Calculated properties

HfZrRh2P2 (R3m) was studied in LAK, where its V/N equals 18.0 Å³/atom. Within OFR2, tetragonal Nb2TaHfGe2 (#107) (remark: doubtful: it includes the strain energy of another functional's geometry) is found to have a ΔH_f of -0.49 eV/atom. Ag2Hg2Sc2TeS5 (P1) was studied in HSE06 (remark: without LO-TO splitting), where its highest Γ-point phonon frequency equals 359 cm-1. Within LDA+U, tetragonal Bi2EuO4I (#123) is found to have a maximum atom-resolved spin moment of 5.951 μB. Within PBEsol, hexagonal HfTiCAs (#187) is found to have a room-temperature resistivity of 46.3 uOhm cm. CaLuGaSi (Amm2) (on the lattice of CaLaGaSi) was studied in mBEEF (remark: doubtful), where its ⟨v_F⟩ equals 2.944 10⁵ m/s. Within r2SCAN, monoclinic SrH2CaO2BrCl (#8) (using the SrH2PbO2BrCl cell parameters) (remark: without LO-TO splitting) is found to have a highest Γ-point phonon frequency of 3806 cm-1. Within SCAN, tetragonal AlIn2Lu (#123) (remark: doubtful) is found to have a ⟨v_F⟩ of 7.067 10⁵ m/s. tetragonal Ru2MoHf3 (#123) was studied in r2SCAN, where its phonon contribution to the basal-plane electrical resistivity at room temperature equals 12.23 uOhm cm, its ρ_c (phonon-limited, 300 K) equals 17.76 uOhm cm, its electron-phonon coupling parameter equals 0.409 and its electronic MFP λ_e (T = 300 K) equals 9.536 nm. Within PBEsol, orthorhombic GaAl5 (#65) is found to have an electron-phonon coupling parameter of 0.512 and an electronic MFP λ_e (T = 300 K) of 15.68 nm. Within r2SCAN, trigonal SnSiC (#164) is found to have a lowest q = 0 optical phonon frequency ν_opt (minus sign if imaginary) of 76.71 cm-1. Within PBEsol, orthorhombic PdMg2O4 (#65) is found to have a low-frequency dielectric constant of 9.0. monoclinic TlK2RbI4 (#10) was studied in PBEsol (remark: doubtful), where its average electron effective mass equals 0.49 m_0. Within LDA, Zn8SSe7 (P3m1) is found to have a calculated energy gap of 1.27 eV. GaRhF6 (R-3) was studied in HSE06, where its calculated energy gap equals 3.96 eV. Within PET-OMat-S (machine-learned potential), tetragonal Ru2BaSb2 (#139) is found to have a V/N of 25.2 Å³/atom. As measured, RuSi (P213) has a band gap of 0.31 eV (activated resistivity). B2 RuSi was studied in r2SCAN, where its calculated energy gap equals 0.00 eV. Within PET-OMat-S (machine-learned potential), TiNiPd2 (P4/mmm) (at 6 GPa) (remark: without LO-TO splitting) is found to have a highest Γ-point phonon frequency of 238 cm-1. Nb5Ni (Cmmm) was studied in r²SCAN+rVV10, where its near-Fermi-level density of states (DOS, window half-width ≈ 0.2 eV) equals 0.932 states/eV per atom. tetragonal TiGeO4 (#119) was studied in DD-r²SCANH, where its calculated minimum vertical band gap equals 4.780 eV. BeHg3S2Se2 (Fmm2) was studied in r²SCAN+D3(BJ), where its calculated energy gap equals 0.56 eV. Within MACE-MPA-0 (machine-learned potential), tetragonal GaAgSr2 (#123) is found to have a lowest q = 0 optical phonon frequency ν_opt (minus sign if imaginary) of 49.13 cm-1. tetragonal LiNaTeO4 (#82) (+2.4% axial strain in the [110] direction) was studied in HSE06, where its V/N equals 16.6 Å³/atom. tetragonal ordered NbNiSi0.25Ge0.75 (#107) (+1.5% axial strain in the [110] direction) was studied in r2SCAN (remark: without LO-TO splitting), where its highest Γ-point phonon frequency equals 395 cm-1. tetragonal CoFe2 (#139) (P = 8 GPa) was studied in PBEsol (remark: without LO-TO splitting), where its highest Γ-point phonon frequency equals 337 cm-1. Within HSE06, monoclinic NbCa2O3 (#12) (remark: doubtful: a missing or small moment may come from starting with too little spin, or none) is found to have a calculated energy gap of 0.00 eV. Within PET-MAD-S 1.6 (machine-learned potential), In2GaP3 (Cmc21) is found to have a Voigt–Reuss–Hill shear modulus of 36.39 GPa, an aggregate Young's modulus Y (VRH) of 92.88 GPa, a VRH Poisson's ratio of 0.276, a Vickers hardness (empirical model) of 5.495 GPa, a polycrystalline longitudinal sound velocity of 5.078 km s⁻¹ and a shear sound speed (polycrystalline) of 2.824 km s⁻¹. tetragonal FeLaGe3 (#107) (under biaxial strain of -0.75% in the (001) plane) was studied in HSE06, where its calculated energy gap equals 0.00 eV. tetragonal In2GeO (#122) was studied in HSE06, where its calculated energy gap equals 0.00 eV. Within PET-OMAD-S (machine-learned potential), cubic BiSnCu (#216) is found to have a V/N of 23.7 Å³/atom. trigonal Cu9Au2Al (#164) was studied in EAM (force field) (remark: without LO-TO splitting), where its highest Γ-point phonon frequency equals 285 cm-1. monoclinic Nb2Ta2CN (#6) was studied in r2SCAN, where its near-Fermi-level density of states (DOS, window half-width ≈ 0.2 eV) equals 0.394 states/eV per atom, its unscreened plasma energy averaged over polarisation directions equals 5.304 eV and its direction-averaged ρλ equals 11.03 10⁻¹⁶ Ω m².